First-principles data

Crystal	Space group	Case	Theory	Remark	Result	lab value
NiBr2	-	2D sheet, -2% uniaxial strain in its plane, at right angles to a shortest lattice vector	PET-OMat-S (machine-learned potential)	-	strain energy 2.040 meV atom⁻¹; in-plane uniaxial stress (+ tensile, − compressive) -0.843 N/m	-
CrB-type VB	-	+1.5% biaxial strain in the (001) plane, other dimensions held	PBEsol	-	calculated E_gap 0.00 eV	unstrained VB (Cmcm): band gap = 0 eV (metallic, no gap)
MoSi2C3	P3m1	-	rVV10	-	calculated E_gap 0.00 eV	-
cubic BaZrO3	-	+1.6% uniaxial strain along [111]	LDA	-	lowest zone-center optical phonon frequency (negative if imaginary) 90.07 1/cm; average high-frequency dielectric constant 4.933	unstrained BaZrO3 (Pm-3m): electronic permittivity = 4
HgZnSeTe	R3m	-3% biaxial strain in the (10-10) plane, other dimensions held	LDA	-	strain energy 20.26 meV atom⁻¹; direction-averaged in-plane stress σ_ip (positive for tension) -3.979 GPa	-
Sc2Ag5Al	R-3m	-	PET-OMat-S (machine-learned potential)	without LO-TO splitting	maximum zone-center phonon frequency (no LO-TO splitting) 210 1/cm	-
GeSb2SeTe3	R3m	-	PET-MAD-S 1.6 (machine-learned potential)	without LO-TO splitting	maximum zone-center phonon frequency (no LO-TO splitting) 161 1/cm	-
LiMg	P4/mmm	-	PW91	-	mean atomic volume 20.4 Å^3/atom	-
Ti2Fe4SnC	P4/mmm	-	PET-OMat-S (machine-learned potential)	-	ΔE_f 0.21 eV atom⁻¹	-
δ-WN	-	-	PBE	-	mean atomic volume 10.4 Å^3/atom	volume = 10.23 Å³/atom (diffraction)
B1 PbS	-	+4.5% uniaxial strain along [110], other dimensions held	GW (G0W0 from LDA)	-	calculated E_g (direct) 0.972 eV	unstrained PbS (rocksalt, Fm-3m): smallest direct gap = 0.41 eV (300 K, direct)
FeCl2	C2/m	+3% biaxial strain in the (001) plane	rev-vdW-DF2	not the ground state; doubtful	electronic density of states near the Fermi level (within about 0.4 eV) 0.955 states/eV per atom	-
Pb2HfTiO6	Fm-3m	-	SevenNet-l3i5 (machine-learned potential)	-	shear modulus (VRH average) 58.47 GPa; Hill-averaged Young's modulus 157.2 GPa; elastic stiffness constant C11 291.6 GPa; elastic stiffness constant C12 105.9 GPa; elastic stiffness constant C44 42.52 GPa	-
ZrPtS4	P2/m	-0.75% biaxial strain in the (100) plane	r2SCAN+D3(BJ)	-	mean atomic volume 20.4 Å^3/atom	-
tetragonal LaOCl	-	-	PBEsol+D3(BJ)	doubtful	directional harmonic mean hole mass ⟨1/m_h*⟩⁻¹ 1.008 m₀	-
MoC2	P6_222	-	r2SCAN	-	mean atomic volume 8.8 Å^3/atom	-
BaTe3	P-42_1m	+2.4% uniaxial strain along [100]	PBE	without LO-TO splitting	maximum zone-center phonon frequency (no LO-TO splitting) 148 1/cm	-
Fe4Co	Fmmm	-	PBE	-	mean atomic volume 11.5 Å^3/atom	-
Hf4WSi5	R-3m	at 12 GPa	PW91	-	electronic density of states near the Fermi level (within about 0.2 eV) 0.310 states/eV per atom	-
Co2Al5	P6_3/mmc	+3% biaxial strain in the (0001) plane, other dimensions held	PET-OMAD-S (machine-learned potential)	-	strain energy 21.63 meV atom⁻¹; direction-averaged in-plane stress σ_ip (positive for tension) 7.947 GPa	-
Li2AgF3	C2/m	-	HSE06@PBE	-	calculated E_gap 4.01 eV	-
Au	Fm-3m	-	rSCAN	-	mean atomic volume 17.8 Å^3/atom	volume = 16.96 Å³/atom (diffraction)
NaAsNBr	R3m	-	PBEsol	-	mean atomic volume 17.0 Å^3/atom	-
ZrTa4W3C8	R3m	-	PBEsol	-	mean atomic volume 10.9 Å^3/atom	-